First-principles data

Al2Ga2PAs3 (P-4m2), +1% biaxial (001) strain at constant perpendicular cell length / r2SCAN+D3(BJ)-ATM / one-third of the trace of the high-frequency dielectric tensor 9.505 / direction-averaged n(0) 3.083
Ag7NaO4 (R-3m) / PBE / CBM effective mass 2.47 m0
potarite (PdHg) (P4/mmm), +3% biaxial strain in the (001) plane / PBE / length of lattice vector a 3.176 Å / cell length c 3.624 Å / D_calc 13.94 g/cm^3 / average nearest-neighbor distance 2.886 Å / d_min(Pd–first shell) 2.886 Å / maximum first-shell bond length around palladium 3.176 Å [experiment: unstrained PdHg (P4/mmm): a = 3.021, c = 3.707 Å (diffraction); unstrained PdHg (potarite, tetragonal, P4/mmm): density 15.09 g/cm³ (from X-ray cell)]
CoRhMn2Ge2 (P-6m2) / AM05 / average volume per atom 12.7 Å3/atom
Sn13Si3 (P3m1) / GFN1-xTB (tight binding) (remark: without LO-TO splitting) / maximum zone-center phonon frequency (no LO-TO splitting) 343 cm-1
Cs2SnBr6 (Fm-3m) / HSE06@PBE / calculated band gap 2.48 eV
Zr6Fe16GeSi6 (Fm-3m) / PBE / formation energy per atom -0.53 eV/atom
LaMg2PO2 (I4/mmm) / SevenNet-l3i5 (machine-learned potential) / elastic stiffness coefficient c11 -477.6 GPa / elastic stiffness coefficient c12 763.0 GPa / elastic stiffness coefficient c13 30.59 GPa / elastic stiffness coefficient c33 125.6 GPa / elastic stiffness coefficient c44 18.17 GPa